Computed values

| Formula | Symmetry | Case | Method | Remark | Result | experiment |
|---|---|---|---|---|---|---|
| MoW3S8 | Imm2 | - | HSE06@PBE | - | calculated largest eigenvalue gap in the neighborhood of the Fermi level 1.350 eV; calculated gap between the highest occupied and lowest unoccupied levels 1.350 eV | Mo0.25W0.75S2 (alloy, P63/mmc): optical gap 1.9 eV (1 layer, reflectance contrast at room temperature) |
| tetragonal ordered HgS₀.₅Se₀.₅ | P4̄m2 | - | HSEsol | - | calculated largest eigenvalue gap in the neighborhood of the Fermi level 0.269 eV; calculated gap between the highest occupied and lowest unoccupied levels 0.269 eV | - |
| monoclinic Y₆ScGaN₈ | C2/m | - | B3LYP | - | calculated largest eigenvalue gap in the neighborhood of the Fermi level 1.823 eV; calculated gap between the highest occupied and lowest unoccupied levels 1.823 eV | - |
| orthorhombic Mg₂ZnO₃ | Immm | N at the O position (site 1 of 2), substituted fraction x = 1/15 | DFT-HSE06 | - | calculated largest eigenvalue gap in the neighborhood of the Fermi level 2.787 eV; calculated gap between the highest occupied and lowest unoccupied levels 1.368 eV; total spin moment ms of the cell 1 Bohr magnetons; largest atomic spin magnetic moment 0.448 Bohr magnetons | - |
| trigonal ordered GaSe₀.₆₂₅S₀.₃₇₅ | P3m1 | - | r2SCAN+D4 | - | calculated largest eigenvalue gap in the neighborhood of the Fermi level 1.485 eV; calculated gap between the highest occupied and lowest unoccupied levels 1.485 eV | - |
| orthorhombic AlAs | Cmc2₁ | -1% biaxial strain in the (101̄0) plane | DFT-PBE | - | calculated largest eigenvalue gap in the neighborhood of the Fermi level 1.626 eV; calculated gap between the highest occupied and lowest unoccupied levels 1.626 eV | unstrained AlAs (zincblende, F-43m): band gap 2.13 eV (300 K) |
| 2H-SnS₂ | - | -2.4% biaxial strain in the (0001) plane | DFT (LDA) | - | calculated largest eigenvalue gap in the neighborhood of the Fermi level 1.300 eV; calculated gap between the highest occupied and lowest unoccupied levels 1.300 eV | unstrained SnS2 (2H, P-3m1): band gap 2.2 eV (indirect) |
| CdZnTe2 | P1 | Sb substituting for Zn (site 2 of 2), 1 in 8 | HSE06@PBE | - | calculated largest eigenvalue gap in the neighborhood of the Fermi level 0.734 eV; calculated gap between the highest occupied and lowest unoccupied levels 0.734 eV; total spin moment ms of the cell 1 Bohr magnetons; largest atomic spin magnetic moment 0.241 Bohr magnetons | - |
| Si2N2O | Cmc21 | neutral O interstitial, 30-atom cell | B3LYP | - | calculated largest eigenvalue gap in the neighborhood of the Fermi level 6.529 eV; calculated gap between the highest occupied and lowest unoccupied levels 6.529 eV | - |
| orthorhombic NaSbSeTe | Pmn2₁ | - | HSE06@PBE | doubtful: the k-points may have missed a band edge, or a crossing of bands | calculated largest eigenvalue gap in the neighborhood of the Fermi level 0.363 eV; calculated gap between the highest occupied and lowest unoccupied levels 0.363 eV | - |
| tetragonal Cs₂SrV₄O₁₂ | P4/mmm | - | DFT-PBEsol | - | calculated largest eigenvalue gap in the neighborhood of the Fermi level 2.537 eV; calculated gap between the highest occupied and lowest unoccupied levels 2.537 eV | - |
| trigonal Zr₃S₂Se₄ | P3̄m1 | - | DFT-r2SCAN | - | calculated largest eigenvalue gap in the neighborhood of the Fermi level 0.654 eV; calculated gap between the highest occupied and lowest unoccupied levels 0.654 eV | - |